Simulation summary

According to r2SCAN meta-GGA, cubic zinc dioxide has a mean linear expansion coefficient α at 100 K of 3.5 ppm/K, a mean linear expansion coefficient α at 200 K of 7.4 ppm/K, a mean linear expansion coefficient α at 300 K of 9.1 ppm/K, a mean linear expansion coefficient α at 400 K of 10.0 ppm/K, a mean linear expansion coefficient α at 500 K of 10.4 ppm/K and a mean linear expansion coefficient α at 700 K of 10.8 ppm/K. At the r²SCAN+U level, MgTi2O4 in I41/a shows a mean linear expansion coefficient α at 1000 K of 7.5 ppm/K and a mean linear expansion coefficient α at 1300 K of 7.6 ppm/K. At the r2SCAN meta-GGA level, Al7BN8 in Cm shows a mean linear expansion coefficient α at 200 K of 2.0 ppm/K, a mean linear expansion coefficient α at 300 K of 3.6 ppm/K, a mean linear expansion coefficient α at 400 K of 4.7 ppm/K, a mean linear expansion coefficient α at 500 K of 5.3 ppm/K, a mean linear expansion coefficient α at 700 K of 6.0 ppm/K and a mean linear expansion coefficient α at 1000 K of 6.4 ppm/K. At the r2SCAN meta-GGA level, lanthanum yttriate (LaYO3) in P21/m shows a mean linear expansion coefficient α at 1000 K of 9.9 ppm/K and a mean linear expansion coefficient α at 1300 K of 10.0 ppm/K. At the r2SCAN meta-GGA level, ceria (cerium(IV) oxide) shows a mean linear expansion coefficient α at 1000 K of 12.1 ppm/K and a mean linear expansion coefficient α at 1300 K of 12.2 ppm/K. According to r2SCAN meta-GGA, ZrRhP in Pnma has a mean linear expansion coefficient α at 100 K of 5.0 ppm/K, a mean linear expansion coefficient α at 200 K of 7.8 ppm/K, a mean linear expansion coefficient α at 300 K of 8.6 ppm/K, a mean linear expansion coefficient α at 400 K of 9.0 ppm/K, a mean linear expansion coefficient α at 500 K of 9.2 ppm/K and a mean linear expansion coefficient α at 700 K of 9.3 ppm/K. At the r2SCAN meta-GGA level, lutetium stannate (Lu2Sn2O7) in Fd-3m shows a mean linear expansion coefficient α at 100 K of 5.4 ppm/K, a mean linear expansion coefficient α at 200 K of 7.9 ppm/K, a mean linear expansion coefficient α at 300 K of 9.2 ppm/K, a mean linear expansion coefficient α at 400 K of 9.8 ppm/K, a mean linear expansion coefficient α at 500 K of 10.2 ppm/K and a mean linear expansion coefficient α at 700 K of 10.6 ppm/K. Experiment gives it a linear thermal expansion coefficient of 8.97 10⁻⁶/K (powder, 298 to 1273 K, high-temperature X-ray diffraction). At the r2SCAN meta-GGA level, Ru7IrO16 in Immm shows a mean linear expansion coefficient α at 1000 K of 6.2 ppm/K and a mean linear expansion coefficient α at 1300 K of 6.3 ppm/K. According to r2SCAN meta-GGA, c-indium sesquioxide has a mean linear expansion coefficient α at 100 K of 2.1 ppm/K, a mean linear expansion coefficient α at 200 K of 5.0 ppm/K, a mean linear expansion coefficient α at 300 K of 6.6 ppm/K, a mean linear expansion coefficient α at 400 K of 7.3 ppm/K, a mean linear expansion coefficient α at 500 K of 7.7 ppm/K and a mean linear expansion coefficient α at 700 K of 8.1 ppm/K. Measurements on it find a linear thermal expansion coefficient of 7.2 10⁻⁶/K (300 to 1273 K). According to r2SCAN meta-GGA, BaHf(BO3)2 in R-3c has a mean linear expansion coefficient α at 100 K of 2.3 ppm/K, a mean linear expansion coefficient α at 200 K of 3.9 ppm/K, a mean linear expansion coefficient α at 300 K of 4.7 ppm/K, a mean linear expansion coefficient α at 400 K of 5.2 ppm/K, a mean linear expansion coefficient α at 500 K of 5.5 ppm/K and a mean linear expansion coefficient α at 700 K of 5.9 ppm/K. At the r2SCAN meta-GGA level, HgBeSe2 in I-42d shows a mean linear expansion coefficient α at 100 K of 4.3 ppm/K, a mean linear expansion coefficient α at 200 K of 7.4 ppm/K, a mean linear expansion coefficient α at 300 K of 8.8 ppm/K, a mean linear expansion coefficient α at 400 K of 9.4 ppm/K, a mean linear expansion coefficient α at 500 K of 9.8 ppm/K and a mean linear expansion coefficient α at 700 K of 10.1 ppm/K. According to r2SCAN meta-GGA, wurtzite ZnSe in P63mc has a mean linear expansion coefficient α at 1000 K of 8.7 ppm/K and a mean linear expansion coefficient α at 1300 K of 8.7 ppm/K. At the r2SCAN meta-GGA level, ordered GaAs0.25P0.75 in P-43m shows a mean linear expansion coefficient α at 1000 K of 6.6 ppm/K and a mean linear expansion coefficient α at 1300 K of 6.7 ppm/K. According to r2SCAN meta-GGA, ferroelectric lithium metatantalate has a mean linear expansion coefficient α at 1000 K of 14.1 ppm/K. According to r2SCAN meta-GGA, LaCoAl4 in Pmma has a mean linear expansion coefficient α at 1000 K of 11.7 ppm/K and a mean linear expansion coefficient α at 1300 K of 11.9 ppm/K. According to r2SCAN meta-GGA, Sc4Co7Ge6 in Im-3m has a mean linear expansion coefficient α at 1000 K of 12.7 ppm/K and a mean linear expansion coefficient α at 1300 K of 12.9 ppm/K. According to r2SCAN meta-GGA, molybdenum monoboride (MoB) in I41/amd has a mean linear expansion coefficient α at 1000 K of 7.2 ppm/K and a mean linear expansion coefficient α at 1300 K of 7.4 ppm/K. At the r2SCAN meta-GGA level, Zn2PN3 in Cmc21 shows a mean linear expansion coefficient α at 1000 K of 7.3 ppm/K and a mean linear expansion coefficient α at 1300 K of 7.5 ppm/K. At the r2SCAN meta-GGA level, rutile magnesium difluoride shows a mean linear expansion coefficient α at 100 K of 1.8 ppm/K, a mean linear expansion coefficient α at 200 K of 7.1 ppm/K, a mean linear expansion coefficient α at 300 K of 9.8 ppm/K, a mean linear expansion coefficient α at 400 K of 11.1 ppm/K, a mean linear expansion coefficient α at 500 K of 11.8 ppm/K and a mean linear expansion coefficient α at 700 K of 12.5 ppm/K. In the lab, it shows a linear thermal expansion coefficient of 11.5 10⁻⁶/K (ceramic, 293 to 773 K, hot-pressed). According to r2SCAN meta-GGA, Ni20Ga3B6 in Fm-3m has a mean linear expansion coefficient α at 1000 K of 11.8 ppm/K and a mean linear expansion coefficient α at 1300 K of 12.0 ppm/K. At the r²SCAN+U level, perovskite YTiO3 shows a mean linear expansion coefficient α at 1000 K of 11.4 ppm/K.